## CdI2-type HfSe2, 2D sheet, 2 layers
HSE06@PBE results
valence band maximum below the vacuum level: 5.88 eV

## wurtzite CdTe(10-10) slab, 8.1 Å film
PBE+D3 results
valence band maximum below the vacuum level: 5.34 eV
experiment: CdTe (phase not stated): ionisation energy = 5.78 eV (photothreshold)

## InGaPAs(100) slab [Pmn21], 8.3 Å film
LDA results
valence band maximum below the vacuum level: 5.27 eV

## 1T-HfS2 [P-3m1], sheet, 1 layer
LDA results
valence band maximum below the vacuum level: 6.39 eV

## ordered W0.5Mo0.5O3 [Amm2], 2D sheet, 1 layer
rev-vdW-DF2 results
remark: doubtful
valence band maximum below the vacuum level: 8.89 eV

## ordered Ge0.25Si0.75(100) slab [P2/m], 6.4 Å film, hydrogen-capped
HSE06@PBE results
valence band maximum below the vacuum level: 5.20 eV

## rock-salt AgCl [Fm-3m], (001) surface, 14.0 Å film
PBE results
valence band maximum below the vacuum level: 5.53 eV
experiment: AgCl (Fm-3m): ionisation energy = 6 eV (photoemission threshold)

## In2GaSe3 [P1], sheet, 1 layer
LDA results
valence band maximum below the vacuum level: 6.10 eV

## HfTiO4 [C2/m], (100) surface, 15.2 Å film
WC results
valence band maximum below the vacuum level: 5.75 eV

## rutile (TiO2), (100) slab, 11.5 Å film
HSE06 results
valence band maximum below the vacuum level: 8.68 eV
experiment: TiO2 (P42/mnm): ionisation energy = 7.57 eV (single crystal, (001) face, UPS work function plus XPS valence-band edge)

## BiBr3 [P-31m], sheet, 2 layers
rSCAN results
valence band maximum below the vacuum level: 7.46 eV

## InGaAlSb3 [P3m1], (11-20) surface, 8.9 Å film
PBE+D3 results
valence band maximum below the vacuum level: 4.53 eV

## wurtzite GeC(10-10) slab, 14.1 Å film, hydrogen-capped
HSE06@PBE results
valence band maximum below the vacuum level: 4.85 eV

## LiSiNO [Pca21], (100) surface, 5.2 Å film
PBEsol results
valence band maximum below the vacuum level: 5.91 eV

## WSTe [Cm], sheet, 1 layer
PBE+D3(BJ) results
remark: doubtful
valence band maximum below the vacuum level: 5.20 eV

## Ga5As4Sb [Imm2], (100) surface, 8.1 Å film
PBE0@PBE results
valence band maximum below the vacuum level: 5.54 eV

## Ge2Si(100) slab [Pmn21], 6.0 Å film, hydrogen-capped
TPSS results
valence band maximum below the vacuum level: 4.76 eV

## Bi2O2Te(101) slab [I4/mmm], 3.8 Å film
r2SCAN results
valence band maximum below the vacuum level: 4.84 eV

## SnGeSeTe(010) slab [Cm], 4.2 Å film
PBE results
valence band maximum below the vacuum level: 4.49 eV

## LiSn2As2, (11-20) thin film, about 8 Å thick, with Zn for the outermost Sn
PBEsol results
valence band maximum below the vacuum level: 4.63 eV

## ordered Sn0.5Si0.5(100) slab [Pmma], 10.5 Å film, hydrogen-capped
PBE results
valence band maximum below the vacuum level: 4.52 eV

## MgCd2O3 [P3m1], (11-20) surface, 7.0 Å film
HSE06 results
valence band maximum below the vacuum level: 6.46 eV

## hexagonal BaCl2(10-10) slab, 20.8 Å film
HSE06@PBE results
valence band maximum below the vacuum level: 7.81 eV

## SiTe2 [I-42d], (110) surface, 6.7 Å film
PBE0@PBE results
valence band maximum below the vacuum level: 5.85 eV

## ordered AlTe0.5Se0.5 [R3m], 2D sheet, 1 layer
r2SCAN+rVV10 results
remark: doubtful
valence band maximum below the vacuum level: 5.46 eV

## SnPtS4 [P2/m], 2D sheet, 1 layer
PBE+D3(BJ) results
valence band maximum below the vacuum level: 6.06 eV

## SnBiSbTe4 [R3m], sheet, 1 layer
LDA results
valence band maximum below the vacuum level: 5.12 eV

## ordered GeTe0.5Se0.5 [Pmc21], 2D sheet, 1 layer
rev-vdW-DF2 results
valence band maximum below the vacuum level: 4.51 eV

## β-Ga2O3 [C2/m], (100) surface, 17.9 Å film
HSE06@PBE results
valence band maximum below the vacuum level: 8.39 eV

## In5P2AsSb2(11-20) slab [R3m], 6.5 Å film
PBEsol results
valence band maximum below the vacuum level: 4.91 eV

## CsSi(001) slab [Cmcm], 7.8 Å film
AM05 results
valence band maximum below the vacuum level: 2.22 eV

## β-Si3N4(0001) slab, 7.3 Å film
optB88-vdW results
valence band maximum below the vacuum level: 6.01 eV